Computed values

Calculations on tetragonal Ta2W2Ag [I4/mmm] with MACE-MPA-0 (machine-learned potential) (remark: doubtful: it relaxed to a cell whose proportions differ from the given one's by over 8%) yield a C44 of 70.34 GPa, a VRH Poisson's ratio of 0.347, a longitudinal wave velocity of the polycrystalline aggregate of 4.189 km/s, a speed of sound (shear waves, polycrystal) of 2.028 km/s and a θ_D from elastic constants of 260.3 K.
With mBEEF, we obtain for tetragonal Dy2AsO2 [I4/mmm] a magnetic moment per atom of 1.99 μ_B/atom.
Calculations on tetragonal BeZn3Se4 [I-42m] with DFT-PBEsol yield a volume of 20.9 Å³/atom.
Calculations on monoclinic BiP3S6 [P2_1/m] with PET-MAD-S 1.6+D3(BJ) (machine-learned potential) yield an E_form of -0.19 eV/atom.
With DFT-PBEsol, we obtain for tetragonal Ag2CuPSe4 [I-4] a volume of 22.6 Å³/atom.
With DFT (r2SCAN), we obtain for orthorhombic PbCd4Se5 [Imm2] ([100]–[010] shear strain: +3.6%) a ΔE vs. the undeformed cell of 0.799 meV per atom and a shear stress of 0.232 GPa.
With vdW-DF3-opt2, we obtain for triclinic Cs3RbPd2TeSe3 [P1] a m_h* (harmonic average over directions) of 1.153 mₑ and an excess enthalpy over a mechanical mixture of C2 Cs3RbPd2Te4 and C2 Cs3RbPd2Se4 of 9.067 meV per atom.
With hybrid DFT (HSE06), we obtain for rhombohedral AlBAsSb [R3m] (pressure: 2 GPa) a N(E) within ~0.2 eV of E_F of 0.229 states/eV per atom and a mean Fermi speed of 11.83 10⁵ m/s.
With DFT-PBEsol, we obtain for CsAuZnTe2 [Cmme] a wavenumber of the lowest-lying optical phonon at the Brillouin zone centre (negative if imaginary) of 18.29 1/cm, a relative permittivity ε_r (electronic contribution, averaged over directions) of 6.988 and a static refractive index n(0) averaged over directions of 2.643.
Calculations on δ-Pd2Al3 [P-3m1] with DFT-PBEsol (remark: without LO-TO splitting) yield a highest phonon wavenumber at q = 0 (without LO–TO splitting) of 338 1/cm.
Calculations on monoclinic Mg2Hg4Se5S [Cm] (+1.5% isotropic strain within the (100) plane) with BEEF-vdW yield a volume of 29.9 Å³/atom.
With DFT (r2SCAN), we obtain for CaMgZnWO6 [R3] a relative permittivity ε_r (electronic contribution, averaged over directions) of 4.278, a static refractive index n(0) averaged over directions of 2.068 and a n_e − n_o of 0.040.
Calculations on tetragonal CeCuOSe [P4/nmm] with hybrid DFT (HSE06) (remark: doubtful) yield a calculated E_gap of 2.34 eV.
With r2SCAN+D3(BJ)-ATM, we obtain for CsIrTe2 [R-3m] (+1.5% uniaxial strain along [0001]) a wavenumber of the lowest-lying optical phonon at the Brillouin zone centre (negative if imaginary) of 49.26 1/cm.
Calculations on orthorhombic BaSrZn2O4 [Pmn2_1] with DFT (LDA) yield an E_form of -2.57 eV/atom.
Calculations on SrMg2Sb2 [I4/mmm] (on the lattice of SrMg2Bi2) with DFT-PBEsol yield a photon energy at which the absorption coefficient reaches 10 μm⁻¹ of 1.521 eV, an optical reflectivity at a wavelength of 589 nm of 47.49 %, a RI at 589 nm of 4.626, an extinction coefficient at 589 nm of 1.894, a RI at 193 nm of 0.585 and an extinction coefficient at 193 nm of 1.965.
With DFT (r2SCAN), we obtain for rhombohedral AlGa4P4Sb [R3m] (remark: doubtful) a lattice thermal conductivity in the c direction at 300 K of 14.50 W/(m K).
Calculations on triclinic ZnScAlSSe3 [P1] with DFT (r2SCAN) (remark: doubtful) yield a m_h* (harmonic average over directions) of 2.047 mₑ.
Calculations on tetragonal BaZn3Al [I4mm] with hybrid DFT (HSE06) yield a wavenumber of the lowest-lying optical phonon at the Brillouin zone centre (negative if imaginary) of 61.93 1/cm.
With B3LYP+SOC, we obtain for ScBS3 [C2/m] a calculated E_gap of 2.46 eV.
Calculations on tetragonal Cu2HgSnS4 [I-42m] with hybrid DFT (HSE06) yield a calculated minimum direct energy gap of 0.732 eV. In experiments on Cu2HgSnS4 (I-42m), the band gap is 0.83 eV (powder, UV/Vis/NIR diffuse reflectance).
With DFT-PBEsol, we obtain for tetragonal Co2RuSi2 [I4/mmm] (-1% isotropic strain within the (001) plane) (remark: without LO-TO splitting) a highest phonon wavenumber at q = 0 (without LO–TO splitting) of 528 1/cm.
Calculations on monoclinic Cd2Zn [C2/m] with optB86b-vdW yield a N(E) within ~0.2 eV of E_F of 0.304 states/eV per atom.
Calculations on In4NP3 [P-4m2] with GW (G0W0@r2SCAN) yield a calculated minimum direct energy gap of 0.473 eV.
Calculations on monoclinic InGa3SbAs3 [Pm] with DFT (r2SCAN) (remark: without LO-TO splitting) yield a highest phonon wavenumber at q = 0 (without LO–TO splitting) of 256 1/cm.
With DFT-PBEsol, we obtain for tetragonal Zr3Au [P4/mmm] (in the Nb3Au lattice) a N(E) within ~0.2 eV of E_F of 1.065 states/eV per atom, a mean Fermi speed of 3.653 10⁵ m/s, an isotropically averaged Drude plasma energy of 5.714 eV, an ω_p (basal plane) of 6.104 eV, a free-carrier plasma energy in the c direction of 4.841 eV and a directionally averaged resistivity–mean free path product of 7.166 10⁻¹⁶ Ω m².
Calculations on monoclinic Lu4Pt4AlGa [C2/m] with vdW-DF2 (remark: doubtful: it includes the strain energy of another functional's geometry) yield an E_form of -1.04 eV/atom.
With hybrid DFT (HSE06), we obtain for rhombohedral Ta6CN5 [R32] an E_form of -1.14 eV/atom.
With DFT (r2SCAN), we obtain for tetragonal Ga5P2As2Sb [I-4m2] a wavenumber of the lowest-lying optical phonon at the Brillouin zone centre (negative if imaginary) of 55.69 1/cm, an average κ_L at 300 K of 26.55 W/(m K), a 300 K lattice thermal conductivity (LTC) transverse to the c axis of 31.01 W/(m K) and an isotopically pure lattice thermal conductivity κ_pure at 300 K, averaged over x, y and z of 27.19 W/(m K).
With hybrid DFT (HSE06), we obtain for V4Pd [Fmmm] a volume of 13.4 Å³/atom.
Calculations on trigonal ZnTiTeO6 [P312] with mTASK (remark: doubtful) yield a m_h* (harmonic average over directions) of 2.073 mₑ.
With DD-r2SCANH+SOC, we obtain for monoclinic GaNbO4 [C2/m] (+1.5% isotropic strain within the (010) plane) a calculated minimum direct energy gap of 6.518 eV.